Calculated properties

1. α-Si3N4 in P31c, no. 159: revPBE (remark: doubtful: it includes the strain energy of another functional's geometry) enthalpy of formation -1.01 eV per atom; vs measured: formation enthalpy = -828.7 kJ/mol, or -1.227 eV/atom (powder, 298.15 K, fluorine combustion calorimetry)
2. monoclinic In3GaSb3N in Pm, no. 6: DFT-PBEsol enthalpy of formation 0.07 eV per atom
3. tetragonal V2Al5 in P4/mbm, no. 127: DFT-PBE (remark: doubtful: it includes the strain energy of another functional's geometry) enthalpy of formation -0.20 eV per atom
4. rhombohedral Ga2AlInO6 in R3, no. 146: RPBE (remark: doubtful: it includes the strain energy of another functional's geometry) enthalpy of formation -1.80 eV per atom
5. monoclinic Cd2Zn2SiGeS8 in C2/m, no. 12: PBEsol+D3 enthalpy of formation -0.71 eV per atom
6. orthorhombic CuS2 in Pnnm, no. 58: PBE+D3(BJ) (remark: doubtful: it includes the strain energy of another functional's geometry) enthalpy of formation -0.24 eV per atom
7. NbIrSi in Pnma: DFT-PBEsol enthalpy of formation -0.91 eV per atom
8. rhombohedral HfZrMo3W in R3m, no. 160: DFT-PBE enthalpy of formation -0.15 eV per atom